1. MnZnSn2O6 (R3): MACE-MPA-0 (machine-learned potential) G_Hill 41.53 GPa, VRH-averaged elastic modulus E 113.8 GPa, elastic stiffness c11 264.7 GPa, elastic stiffness c12 138.9 GPa, elastic stiffness c13 88.66 GPa, elastic stiffness c33 186.1 GPa
2. Ti6W3NiPd2 (Immm): SevenNet-l3i5 (machine-learned potential) G_Hill 41.89 GPa, VRH-averaged elastic modulus E 116.9 GPa, Γ-point frequency of the computational cell's topmost phonon branch 241.6 cm⁻¹, enthalpy of mixing ΔH_mix from the Fm-3m end members Ti2WNi and Ti2WPd -3.249 meV per atom, Poisson's ratio (Hill) 0.395, speed of sound (longitudinal, polycrystalline) 4.922 km s⁻¹
3. Fr3HBrCl (C2/m): PET-MAD-S 1.6+D3(BJ) (machine-learned potential) G_Hill 5.38 GPa, VRH-averaged elastic modulus E 14.09 GPa, Γ-point frequency of the computational cell's topmost phonon branch 493.0 cm⁻¹, enthalpy of mixing ΔH_mix from the P-3m1 end members Fr3HCl2 and Fr3HBr2 2.774 meV per atom, Poisson's ratio (Hill) 0.310, speed of sound (longitudinal, polycrystalline) 1.904 km s⁻¹
4. elpasolite Cs2NaLuBr6 (Fm-3m): N12 G_Hill 8.61 GPa, VRH-averaged elastic modulus E 21.79 GPa, elastic stiffness c11 31.05 GPa, elastic stiffness c12 7.70 GPa, elastic stiffness c44 7.01 GPa
5. In5N4P (R3m): GFN1-xTB (tight binding) G_Hill 25.44 GPa, VRH-averaged elastic modulus E 68.08 GPa, elastic stiffness c11 104.9 GPa, elastic stiffness c12 52.20 GPa, elastic stiffness c13 49.95 GPa, elastic stiffness c33 118.3 GPa
6. cubic inverse perovskite Sr3SiO: LDA G_Hill 43.74 GPa, VRH-averaged elastic modulus E 104.9 GPa, elastic stiffness c11 123.4 GPa, elastic stiffness c12 25.51 GPa, elastic stiffness c44 40.57 GPa, Poisson's ratio (Hill) 0.199
7. gray arsenic: PBEsol G_Hill 38.79 GPa, VRH-averaged elastic modulus E 94.70 GPa, elastic stiffness c11 145.5 GPa, elastic stiffness c12 47.28 GPa, elastic stiffness c13 31.22 GPa, elastic stiffness c33 57.56 GPa [experimental value: Young's modulus 75.8 GPa, C11 123.6 GPa (295 K, quoted from Pace et al.), C12 30.3 GPa (single crystal, ultrasonic pulse echo), C13 62.3 GPa (295 K, quoted from Pace et al.), C33 59.1 GPa (α-As)]
8. K2BeO2 (I4/mmm): PBEsol G_Hill 14.33 GPa, VRH-averaged elastic modulus E 37.86 GPa, elastic stiffness c11 52.08 GPa, elastic stiffness c12 20.91 GPa, elastic stiffness c13 22.35 GPa
9. rubidium azide (R-3m): PET-MAD-S 1.6 (machine-learned potential) G_Hill 5.26 GPa, VRH-averaged elastic modulus E 14.16 GPa, elastic stiffness c11 20.58 GPa, elastic stiffness c12 6.80 GPa, elastic stiffness c13 14.14 GPa, elastic stiffness c33 42.45 GPa
10. zirconium(IV) oxide (P4_2/nmc), under an applied pressure of 10 GPa: PBEsol G_Hill 102.5 GPa, VRH-averaged elastic modulus E 269.4 GPa, elastic stiffness c11 432.4 GPa, elastic stiffness c12 264.6 GPa, elastic stiffness c13 101.0 GPa [experimental value: ZrO2 (P42/nmc) at ambient pressure: Young's modulus 200 GPa (TZP ceramic); ZrO2 (monoclinic, P21/c) at ambient pressure: shear modulus 96.5 GPa]
11. LiCaYF6 (P3): PET-MAD-S 1.6 (machine-learned potential) G_Hill 46.36 GPa, VRH-averaged elastic modulus E 117.7 GPa, elastic stiffness c11 123.8 GPa, elastic stiffness c12 53.39 GPa, elastic stiffness c13 61.80 GPa, elastic stiffness c33 178.3 GPa
12. Cd6HgSe3Te4 (R3m): Stillinger-Weber (force field) G_Hill 22.43 GPa, VRH-averaged elastic modulus E 58.01 GPa, elastic stiffness c11 78.73 GPa, elastic stiffness c12 31.71 GPa, elastic stiffness c13 29.28 GPa, elastic stiffness c33 82.67 GPa
13. HfPtSi (Pnma): PBEsol G_Hill 111.2 GPa, VRH-averaged elastic modulus E 283.6 GPa, Poisson's ratio (Hill) 0.275, speed of sound (longitudinal, polycrystalline) 5.036 km s⁻¹, aggregate shear-wave velocity VS 2.807 km s⁻¹, Debye temperature from elastic constants 371.2 K
14. LaFI2 (P6_3/mmc): PET-MAD-S 1.6+D3(BJ) (machine-learned potential) G_Hill 12.11 GPa, VRH-averaged elastic modulus E 31.23 GPa, elastic stiffness c11 69.90 GPa, elastic stiffness c12 34.60 GPa, elastic stiffness c13 7.39 GPa, elastic stiffness c33 25.20 GPa
15. Be3CdZn2S6 (P3m1): PET-OMat-S (machine-learned potential) G_Hill 36.49 GPa, VRH-averaged elastic modulus E 93.74 GPa, elastic stiffness c11 115.8 GPa, elastic stiffness c12 46.51 GPa, elastic stiffness c13 40.28 GPa, elastic stiffness c33 174.2 GPa
16. Ba3SiSe2S2O (Cm): MACE-MPA-0 (machine-learned potential) G_Hill 15.36 GPa, VRH-averaged elastic modulus E 39.76 GPa, Γ-point frequency of the computational cell's topmost phonon branch 856.4 cm⁻¹, enthalpy of mixing ΔH_mix from the R3m end members Ba3SiS4O and Ba3SiSe4O -2.266 meV per atom, Poisson's ratio (Hill) 0.294, speed of sound (longitudinal, polycrystalline) 3.539 km s⁻¹
17. indium(II) sulfide (Pnnm): PET-OMAD-S (machine-learned potential) G_Hill 20.28 GPa, VRH-averaged elastic modulus E 50.22 GPa, Poisson's ratio (Hill) 0.238, speed of sound (longitudinal, polycrystalline) 3.341 km s⁻¹, aggregate shear-wave velocity VS 1.958 km s⁻¹, Debye temperature from elastic constants 227.1 K
18. In5As4P (Imm2): PBEsol G_Hill 27.57 GPa, VRH-averaged elastic modulus E 71.33 GPa, Γ-point frequency of the computational cell's topmost phonon branch 307.4 cm⁻¹, Poisson's ratio (Hill) 0.294, Vickers hardness predicted by an empirical model 4.163 GPa, speed of sound (longitudinal, polycrystalline) 4.165 km s⁻¹
19. Ga3Al3As4Sb2 (Cm): PET-OMat-S (machine-learned potential) G_Hill 33.47 GPa, VRH-averaged elastic modulus E 83.40 GPa, Γ-point frequency of the computational cell's topmost phonon branch 347.8 cm⁻¹, Poisson's ratio (Hill) 0.246, Vickers hardness predicted by an empirical model 5.054 GPa, speed of sound (longitudinal, polycrystalline) 4.713 km s⁻¹
20. WMo2Al (P4_2/mmc): EAM (force field) G_Hill 108.7 GPa, VRH-averaged elastic modulus E 283.6 GPa, elastic stiffness c11 417.0 GPa, elastic stiffness c12 141.3 GPa, elastic stiffness c13 152.2 GPa, elastic stiffness c33 460.9 GPa
21. MgLuYAl (F-43m): PET-OMAD-S (machine-learned potential) G_Hill 33.47 GPa, VRH-averaged elastic modulus E 83.92 GPa, elastic stiffness c11 77.05 GPa, elastic stiffness c12 46.61 GPa, elastic stiffness c44 56.32 GPa, Poisson's ratio (Hill) 0.254
22. Hf4Ir4Bi3Sb (P-43m): MACE-MPA-0 (machine-learned potential) G_Hill 62.22 GPa, VRH-averaged elastic modulus E 163.8 GPa, Γ-point frequency of the computational cell's topmost phonon branch 170.8 cm⁻¹, enthalpy of mixing ΔH_mix from the F-43m end members HfIrSb and HfIrBi 2.759 meV per atom, Poisson's ratio (Hill) 0.317, speed of sound (longitudinal, polycrystalline) 4.078 km s⁻¹
23. CaMoAsO6 (P312): PBEsol (remark: doubtful) G_Hill 47.89 GPa, VRH-averaged elastic modulus E 125.1 GPa, elastic stiffness c11 247.2 GPa, elastic stiffness c12 129.6 GPa, elastic stiffness c13 52.68 GPa, elastic stiffness c33 114.4 GPa
24. barium triselenide (Cmcm): PBEsol G_Hill 8.47 GPa, VRH-averaged elastic modulus E 22.37 GPa, Poisson's ratio (Hill) 0.320, speed of sound (longitudinal, polycrystalline) 2.572 km s⁻¹, aggregate shear-wave velocity VS 1.323 km s⁻¹, Debye temperature from elastic constants 138.8 K